Q: What does r²SCAN give for MgSi [Cmcm, no. 63]?
A: The shear modulus G is 19 GPa and the Young's modulus E is 52 GPa.

Q: What does r²SCAN give for the Eu4In2N (100) surface [I4_1/amd, no. 141]?
A: The E_vac − EF is 2.9 eV.

Task: estimate the r2SCAN+rVV10 result for Li2BaMg2Si2 [R-3m, no. 166].
Answer: crystallographic density Dx 2.72 g/cc, E_compound − E_competing phases -5 meV atom⁻¹, cohesive energy per atom 3.05 eV per atom and total density of states (TDOS) at EF 0.07 per eV per atom

Q: What does PBEsol give for zinc-blende indium(III) antimonide?
A: The formation enthalpy is -0.1 eV per atom.
In experiments on it, the formation enthalpy is -30.5 kJ/mol.